First-principles data

Cd₆S₄SeTe (No. 156) was studied in PET-OMat-S (machine-learned potential), where its bulk modulus equals 47 GPa. Within PET-OMat-S+D3(BJ) (machine-learned potential), MgY₂Se₄ (No. 82) is found to have a bulk modulus of 22 GPa. LiTmNiSn (No. 216) was studied in PET-OMat-S (machine-learned potential), where its bulk modulus equals 85 GPa. Within PET-OMat-S (machine-learned potential), CoRu₂Al₂ (No. 44) is found to have a bulk modulus of 187 GPa. Within PET-OMat-S+D3(BJ) (machine-learned potential), PbCd₂ZnSe₄ (No. 1) (P1 ordered phase, 58% dissimilar pairs) is found to have a bulk modulus of 34 GPa. Within CHGNet 0.3.0 (machine-learned potential), TlNiInF6 (P312) is found to have a bulk modulus of 33 GPa. Within SevenNet-0 (machine-learned potential), CuPtF6 (P-1) (remark: doubtful) is found to have a bulk modulus of 33 GPa. Within HSEsol, Ni₂CoSi (No. 216) is found to have a bulk modulus of 266 GPa. Within r2SCAN, CdPbTe₂ (No. 123) is found to have a bulk modulus of 46 GPa. MgCd3Zn2S6 (P3m1) (on the lattice of MgCd3Zn2Se6) was studied in PET-OMAD-S+D3(BJ) (machine-learned potential), where its bulk modulus equals 36 GPa. Within rVV10, C₆H₈F₄Hg₂N₂ (No. 2) is found to have a bulk modulus of 28 GPa. CuFeBr₂I₂ (No. 1) was studied in MACE-MPA-0 (machine-learned potential), where its bulk modulus equals 6 GPa. Within PBEsol, chromium titanium aluminium carbide (No. 194) is found to have a bulk modulus of 185 GPa. Within MACE-MPA-0 (machine-learned potential), Ba₈LaYN₁₀ (No. 75) is found to have a bulk modulus of 43 GPa. Within r2SCAN, MgTlAlTe₄ (No. 82) (using the MgInAlTe₄ cell parameters) is found to have a bulk modulus of 27 GPa. Within PET-OMat-S (machine-learned potential), V₃W₆Mo₂ (No. 12) is found to have a bulk modulus of 258 GPa. Cs2NiF5 (P4/mmm) was studied in HSE06, where its bulk modulus equals 23 GPa. Within PBEsol, Y₃NbO₇ (No. 62) is found to have a bulk modulus of 138 GPa. Within MACE-MPA-0 (machine-learned potential), WRu2Ga (P4/mmm) is found to have a bulk modulus of 264 GPa. face-centered cubic molybdenum was studied in EAM (force field) (remark: doubtful: the cell is unstable against strain in DFT), where its bulk modulus equals 134 GPa. Experiment gives Mo (bcc, Im-3m) a bulk modulus of 273 GPa (powder, 300 K, synchrotron XRD in diamond anvil cell). Within rVV10, Zr₄SSe₆Te (No. 156) is found to have a bulk modulus of 35 GPa. Within MACE-MPA-0+D3(BJ) (machine-learned potential), TiPd₂O₆ (No. 162) is found to have a bulk modulus of 198 GPa. Within MACE-MPA-0 (machine-learned potential), Cr₂GaN (No. 160) is found to have a bulk modulus of 159 GPa. Within PET-MAD-S 1.6 (machine-learned potential), SrVAsO₆ (No. 149) is found to have a bulk modulus of 118 GPa. Within PBEsol, CoPtPd₂ (No. 47) is found to have a bulk modulus of 227 GPa. Within LDA, magnesium telluride (No. 164) is found to have a bulk modulus of 30 GPa. Within r2SCAN, Hf₃ZrN₂Te₂ (No. 156) is found to have a bulk modulus of 149 GPa. V4FeZn (P4/mmm) was studied in MACE-MPA-0 (machine-learned potential), where its bulk modulus equals 184 GPa. HfNbSiGe (P21/m) was studied in PET-OMat-S (machine-learned potential), where its bulk modulus equals 148 GPa. Within r2SCAN, niobium(IV) carbide (No. 194) is found to have a bulk modulus of 310 GPa. Experiment gives NbC (Fm-3m) a bulk modulus of 300 GPa (room-temperature experiment of Brown et al. 1966). Be₂CdHgSe₄ (No. 121) was studied in PBEsol, where its bulk modulus equals 64 GPa. Within MACE-MPA-0 (machine-learned potential), BaSr₅O₆ (No. 12) is found to have a bulk modulus of 82 GPa.